[SevenNet-l3i5 (machine-learned potential)] theta-aluminum(III) oxide: volume = 9.6 Å³ per atom; vs experimental value: volume 9.37 Å³/atom (diffraction)
[PBE+D3(BJ)] NbSTe in R3m, 2D sheet, 2 layers (remark: doubtful): work function = 4.90 eV